- Re-Ir compound Re2Ir in Pnma, orthorhombic: r²SCAN ρ_calc 21.67 g/cm3, formation energy with respect to competing phases 28 meV per atom, atomization energy per atom 7.64 eV per atom, total density of states (TDOS) at E_F 0.56 per eV per atom
- FeCoAs (iron cobalt arsenide) in P-62m, hexagonal: PBE ρ_calc 8.50 g/cm3, formation energy with respect to competing phases 65 meV per atom, atomization energy per atom 4.43 eV per atom, total density of states (TDOS) at E_F 0.63 per eV per atom
- Ba2SeI2 in R-3m, rhombohedral: r²SCAN ρ_calc 4.34 g/cm3, formation energy with respect to competing phases 58 meV per atom, atomization energy per atom 3.97 eV per atom
- ZrTiGa in I4/mmm: r²SCAN maximum on-site magnetic moment 0.78 μ_B, volume magnetization μ_0M 0.23 T, absolute value of the spin polarization at E_F 6 %, energy of the lowest non-ferromagnetic order relative to the ferromagnetic state 21 meV per magnetic atom
- K4WO4Te in Pm: r2SCAN+rVV10 volume per atom 24.6 A^3/atom
- Rb2NiC2 (rubidium nickel carbide) in P-3m1, trigonal: r2SCAN+rVV10 net spin moment 0.00 μ_B/atom
- rock-salt cesium chloride in Fm-3m, cubic: PBE E_form -2.01 eV per atom [experiment: CsCl (Pm-3m): formation enthalpy -442.9 kJ/mol (compiled standard enthalpy)]
- Lu-Rh-Zn compound LuRh4Zn3 in Cmmm, orthorhombic: PBE volume per atom 15.0 A^3/atom
- CuS2 in Pa-3: r²SCAN ρ_calc 4.38 g/cm3, formation energy with respect to competing phases 10 meV per atom, atomization energy per atom 3.45 eV per atom, total density of states (TDOS) at E_F 0.48 per eV per atom [experiment: density 4.24 g/cm³ (pyrite type)]
- Mn-Zn-Bi compound Mn3ZnBi4 in P63/mmc, hexagonal: r2SCAN+rVV10 net spin moment 1.38 μ_B/atom
- Pd-Bi compound PdBi2 in I4/mmm, tetragonal, compare: structure: PBEsol against the same structure ΔE (PBEsol) with respect to the trial's reported lower-lying structure 42 meV per atom
- ScHSe in P-6m2, hexagonal: r2SCAN+rVV10 net spin moment 0.00 μ_B/atom